Computed values

PbTi2O6 in C2/m, #12; HSE; theoretical electronic band gap: 2.27 eV
Ta3Au in P4/nmm; r²SCAN; volume: 17.8 Å³/atom [experiment: Ta3Au (Pm-3n): volume 17.78 Å³/atom (diffraction)]